{"formula": "tetragonal FePt₃Be₂", "sg": "P4/mmm, no. 123", "xc": "r2SCAN", "maximum local moment m_max [Bohr magnetons]": 3.33, "saturation magnetization [T]": 0.58, "unsigned degree of spin polarisation at EF [%]": 28, "energetic preference for ferromagnetism over the lowest-lying alternative ordering [meV per magnetic atom]": 4}
{"formula": "hexagonal La₅Sb₃", "sg": "P6₃/mcm, no. 193", "xc": "r2SCAN", "remark": "the magnetic order is undecided", "maximum local moment m_max [Bohr magnetons]": 0.30, "saturation magnetization [T]": 0.08, "unsigned degree of spin polarisation at EF [%]": 16, "energetic preference for ferromagnetism over the lowest-lying alternative ordering [meV per magnetic atom]": 2}
{"formula": "tetragonal ErCo₂B₂C", "sg": "I4/mmm, no. 139", "xc": "r2SCAN", "remark": "4f moments left out", "maximum local moment m_max [Bohr magnetons]": 1.00, "saturation magnetization [T]": 0.00, "unsigned degree of spin polarisation at EF [%]": 0.00, "energetic preference for ferromagnetism over the lowest-lying alternative ordering [meV per magnetic atom]": -32, "observed": "saturation moment per atom = 1.167 μB (polycrystal, in a saturating field, 1.4 K, high-field magnetization)"}
{"formula": "monoclinic NbVO₄", "sg": "C2/m, no. 12", "xc": "r2SCAN+U", "maximum local moment m_max [Bohr magnetons]": 1.47, "saturation magnetization [T]": 0.00, "energetic preference for ferromagnetism over the lowest-lying alternative ordering [meV per magnetic atom]": -7}